DFT results

[r2SCAN] AlCoAg2 (P4/mmm, no. 123), under 6 GPa (remark: without LO-TO splitting): top optical phonon = 290 cm⁻¹
[PET-OMAD-S (machine-learned potential)] Ca2AsH (P4/mmm, no. 123) (remark: without LO-TO splitting): top optical phonon = 860 cm⁻¹
[MACE-MPA-0 (machine-learned potential)] BiCa2ScO6 (P4/mmm, no. 123) (remark: without LO-TO splitting): top optical phonon = 695 cm⁻¹
[PET-OMat-S (machine-learned potential)] VScC2 (R-3m, no. 166) (remark: without LO-TO splitting): top optical phonon = 679 cm⁻¹
[PBE+D3(BJ)] Al2NP (R3m, no. 160), -0.5% uniaxial strain parallel to [11-20] (remark: without LO-TO splitting): top optical phonon = 646 cm⁻¹
[PET-MAD-S 1.6 (machine-learned potential)] β-NbRu (remark: without LO-TO splitting): top optical phonon = 177 cm⁻¹
[Stillinger-Weber (force field)] WTe2, freestanding sheet (remark: without LO-TO splitting): top optical phonon = 264 cm⁻¹
[PBE] TiGeO4 (Pmn21, no. 31) (remark: without LO-TO splitting): top optical phonon = 776 cm⁻¹
[r2SCAN+rVV10] CuAu-I ordered GaInAs2 (P-4m2), at 1.5 GPa (remark: without LO-TO splitting): top optical phonon = 253 cm⁻¹
[PET-MAD-S 1.6 (machine-learned potential)] PbSn (I-4m2) (remark: without LO-TO splitting): top optical phonon = 93 cm⁻¹
[MACE-MPA-0 (machine-learned potential)] SrAgAs (P63/mmc), -2.4% uniaxial strain along [1-100] (remark: without LO-TO splitting): top optical phonon = 178 cm⁻¹
[r2SCAN] C40 CrSi2, +1.2% uniaxial strain parallel to [0001] (remark: without LO-TO splitting): top optical phonon = 483 cm⁻¹ [experiment: unstrained CrSi2 (P6422): highest zone-centre phonon = 456 cm⁻¹ (single crystal, 295 K, circularly polarised Raman)]
[r2SCAN] TlAu2Y (Fm-3m, no. 225), under 0.5 GPa (remark: without LO-TO splitting): top optical phonon = 125 cm⁻¹
[vdW-DF2] GaSe, freestanding sheet, +2.25% in-plane biaxial strain (remark: without LO-TO splitting): top optical phonon = 269 cm⁻¹
[vdW-DF-cx] HT-CoLiO2, +1% uniaxial strain parallel to [0001] (remark: without LO-TO splitting): top optical phonon = 578 cm⁻¹ [experiment: unstrained CoLiO2 (rhombohedral layered, R-3m): highest zone-centre phonon = 595 cm⁻¹ (Raman spectroscopy)]
[PET-OMAD-S (machine-learned potential)] Ga7BAs8 (Pm) (remark: without LO-TO splitting): top optical phonon = 550 cm⁻¹